formula; space group; system; expt.; functional; remark; result
Ta2AlC MAX phase; P63/mmc; Mg substituting for Al, 1 in 8; -; HSE06 hybrid DFT; -; N(E) within ~0.4 eV of E_F 0.255 states/eV per atom
BaCuSi(001) surface; P2₁3; slab thickness = 13.1 Å; -; PET-MAD-S 1.6 (machine-learned potential); -; surface energy per unit area 0.80 J m-2
ScNb₂B₆; P-31m; neutral vacant scandium site (Va_Sc), 54-atom simulation cell, with respect to the elemental phases; -; r2SCAN meta-GGA; -; E_f 3.62 eV
ordered Mg₃In₀.₇₅Ga₀.₂₅; P4/mmm; -; -; TM; -; N(E) within ~0.4 eV of E_F 0.411 states/eV per atom
ZrSiO₄; I4₁/amd; -; volume 10.97 Å³/atom (diffraction); SCAN; -; cell volume per atom 10.9 Å^3/atom
AlAsSiS; -; gallium-for-aluminum substitution (Ga_Al) in a sheet, substituted fraction x = 1/12; -; DFT (PBEsol); -; ΔE_sub 0.43 eV
RbScS2; -; (11-20) film, about 10 Å thick, with K for the outermost Rb; -; HSE06 hybrid DFT; -; calculated band-gap energy 2.71 eV
CoPt₂Pd(11-20) surface; R-3m; slab thickness = 4.1 Å; -; HSE12; -; calculated band-gap energy 0.00 eV
ordered Sc₀.₅In₀.₅N; C2/c; oxygen-for-nitrogen substitution (O_N) (next to 3 In and 3 Sc), substituted fraction x = 1/16; -; r2SCAN meta-GGA; -; "a 11.24 Å; cell length b 6.469 Å; c lattice constant 5.613 Å; average distance from the dopant site to its 6 nearest neighbors 2.341 Å; relative change in volume per atom 0.183 %"
TlSn2Br5; Fmmm; Sb substituting for Sn, 1 in 8; -; PET-OMat-S (machine-learned potential); -; ΔE_sub 1.56 eV
CdSnO₂; Pmm2; neutral vacant cadmium site (Va_Cd) (site 1 of 2), 24-atom simulation cell, with respect to the elemental phases; -; PET-OMat-S+D3(BJ) (machine-learned potential); doubtful: a label or description may not fit the structure that was computed; E_f 2.62 eV
CoNi₃Al₄; P4/mmm; gold-for-cobalt substitution (Au_Co), substituted fraction x = 1/8; -; r²SCAN+rVV10; -; "N(E) within ~0.4 eV of E_F 0.380 states/eV per atom; spin polarization ratio near the Fermi energy -3.53 %; total spin magnetic moment of the cell 8.942 μB; largest local magnetic moment (spin contribution) 1.235 μB"
Rb₂OsF₆(110) surface; Fm-3m; slab thickness = 12.2 Å; -; r2SCAN meta-GGA; doubtful: the cells may be in different spin or electronic states, so their differences needn't come from the stated change; surface energy per unit area 0.03 J m-2
MgAg₂Ga₅; Pbam; -; -; GAM; -; N(E) within ~0.4 eV of E_F 0.321 states/eV per atom
YTlSeTe; P-6m2; -; -; DFT (PBEsol); -; ΔE_f -1.19 eV atom⁻¹
Ca₂AuBi(110) surface; Fm-3m; slab thickness = 5.3 Å; -; r2SCAN meta-GGA; -; "average nearest-neighbor distance 3.058 Å; slab thickness between the outermost nuclei 3.019 Å; shortest interatomic contact 2.979 Å"